DFT results

compound & symmetry & case & method & remark & result & observed \\
\hline
Mg2ZrRh4In & No. 123 & - & PBEsol & - & electrical resistivity at 300 K 7 μΩ cm & - \\
chromium diarsenide & No. 187 & - & MACE-MPA-0 (machine-learned potential) & doubtful: it relaxed to a cell whose proportions differ from the given one's by over 8% & cell volume per atom 16 Å³ per atom & - \\
NaAl2S3I & Cm & - & HSE06 & - & calculated Eg 3.4 eV & - \\
orthorhombic LaInO3 & Pnma & -1.5% uniaxial strain along [100] & r²SCAN & - & cell volume per atom 14 Å³ per atom & unstrained LaInO3 (Pnma): volume = 13.97 Å³/atom (295 K, diffraction) \\